Simulation summary

Within r²SCAN+rVV10, ScSCl (F-43m, No. 216) (non-spin-polarized) is found to have a formation energy from the elements of -2.29 eV per atom.
LiMn2ReO6 (R3, No. 146) was studied in r²SCAN, where its net spin moment equals 0.00 Bohr magnetons per atom.
Within r²SCAN, KYbPd2H6 (Fm-3m, No. 225) is found to have a mass per unit volume of 6.93 g cm⁻³, a crystal binding energy relative to isolated atoms of 2.93 eV per atom and a density of states at the Fermi level of 0.361 per eV per atom.
NiV2N2 (I4/mmm) was studied in r²SCAN, where its net spin moment equals 0.00 Bohr magnetons per atom.
Within r²SCAN, Li2AgF4 (C2/c, No. 15) is found to have a net spin moment of 0.00 Bohr magnetons per atom.
Within r²SCAN, CrFe2Ni (P4/mmm, No. 123) is found to have a cell volume per atom of 11.7 A^3/atom.
Within r²SCAN, columbite cadmium metaniobate is found to have a formation energy from the elements of -2.61 eV per atom.
ThFeSi (I4_1md, No. 109) (transition: Néel) was studied in PBE linear response, mean field, where its mean-field Néel temperature T_N from linear-response theory equals 163 K.
Within HSE06, barium pyrosulfate (P1, No. 1) is found to have a theoretical Eg^dir of 7.30 eV, a mass per unit volume of 2.71 g cm⁻³ and an energy above the lowest-energy combination of other phases of -15 meV per atom.
Within HSE06, rubidium iodate (R3m, No. 160) is found to have a theoretical Eg^dir of 4.26 eV, a mass per unit volume of 4.48 g cm⁻³ and an energy above the lowest-energy combination of other phases of -103 meV per atom. As measured, RbIO3 (R3m) has an optical gap of 4.0 eV (at an unstated temperature) and a density of 4.56 g/cm³.
Within r²SCAN, Fe3P4Se2 (P2_1/c, No. 14) is found to have a net spin moment of 0.00 Bohr magnetons per atom.
KBOC (R3m, No. 160) was studied in GGA-PBE, where its cell volume per atom equals 13.5 A^3/atom. Experiment gives it a volume of 12.99 Å³/atom (296 K, diffraction).
Within r²SCAN, Ba2Ag11Al6 (R-3m, No. 166) (non-spin-polarized) is found to have a mass per unit volume of 7.21 g cm⁻³, a crystal binding energy relative to isolated atoms of 3.17 eV per atom and a density of states at the Fermi level of 0.341 per eV per atom.
Li5BC2 (C2/m, No. 12) was studied in r²SCAN, where its mass per unit volume equals 1.30 g cm⁻³ and its crystal binding energy relative to isolated atoms equals 3.75 eV per atom.
Within HSE06, Rb3Sb7 (P6_3mc, No. 186) is found to have a theoretical Eg^dir of 1.85 eV.
Cs3Fe2Cl9 (P6_3/mmc, No. 194) was studied in r²SCAN+U+rVV10, where its largest atomic magnetic moment equals 4.01 Bohr magnetons, its Js equals 0.00 T and its E(lowest non-FM order) − E(FM) equals -5 meV per magnetic atom. When Cs3Fe2Cl9 (P63/mmc) is measured, the ordered moment is 4.23 μB (hexagonal, for Fe, 1.6 K, powder neutron diffraction).
silicon (C2/c, No. 15) was studied in GGA-PBE, where its formation energy from the elements equals 0.22 eV per atom.
TiCuGeSb (P4/nmm, No. 129) was studied in r²SCAN+rVV10, where its cell volume per atom equals 17.0 A^3/atom.
Within HSE06, sodium oxalate (Immm, No. 71) is found to have a theoretical band gap of 4.52 eV.
Within r²SCAN, Cr2AgC (P-6m2, No. 187) is found to have a cell volume per atom of 12.6 A^3/atom.
Ca7Fe2O10 (P-3m1, No. 164) was studied in r²SCAN+U, where its mass per unit volume equals 3.63 g cm⁻³ and its energy above the lowest-energy combination of other phases equals 37 meV per atom.
GdNi3IrB (Cmm2, No. 35) was studied in r²SCAN, where its cell volume per atom equals 13.2 A^3/atom.
Within r²SCAN+rVV10, CsLaO2 (P63/mmc) is found to have a G-modulus of 32 GPa and an elastic modulus of 84 GPa.
Within optB86b-vdW, Li4PdBr2 (R-3m, No. 166) (remark: the crystal is unstable) is found to have a reaction energy for loss of bromine as a solid of 2.49 eV per Br atom.
Mg2RhH5 (P4/nmm) was studied in r²SCAN+rVV10, where its net spin moment equals 0.00 Bohr magnetons per atom.
Within r²SCAN+rVV10, AsSeI (C2/m, No. 12) is found to have a mass per unit volume of 5.34 g cm⁻³, an energy above the lowest-energy combination of other phases of 6 meV per atom and a crystal binding energy relative to isolated atoms of 2.58 eV per atom.
Within r²SCAN, HfNbRh4B4 (P1, No. 1) is found to have a G-modulus of 121 GPa and an elastic modulus of 314 GPa.
Within r²SCAN, guyanaite (chromium oxyhydroxide) (Pmn2_1, No. 31) is found to have a degree of spin polarisation of a current flowing in the best direction of 0.0 %, a largest altermagnetic splitting between spin-up and spin-down bands of 0.00 eV, an avg. altermagnetic splitting ΔE_avg of 0.000 eV and an altermagnetic (AM) stabilisation energy ΔE = min(E_non-AM) − min(EAM) of -22.8 meV per magnetic atom.
Ca2PbSnO6 (R3, No. 146) (non-spin-polarized) was studied in r²SCAN, where its G-modulus equals 55 GPa and its elastic modulus equals 144 GPa.
Within GGA-PBE, Ba2OsN4 (C2/m, No. 12) is found to have a net spin moment of 0.00 Bohr magnetons per atom.
YbCuPb (P6_3/mmc, No. 194) was studied in r²SCAN, where its mass per unit volume equals 10.93 g cm⁻³, its energy above the lowest-energy combination of other phases equals 51 meV per atom, its crystal binding energy relative to isolated atoms equals 3.29 eV per atom and its density of states at the Fermi level equals 0.79 per eV per atom.
GdHfTa3C5 (R3m, No. 160) was studied in r²SCAN, where its cell volume per atom equals 12.2 A^3/atom.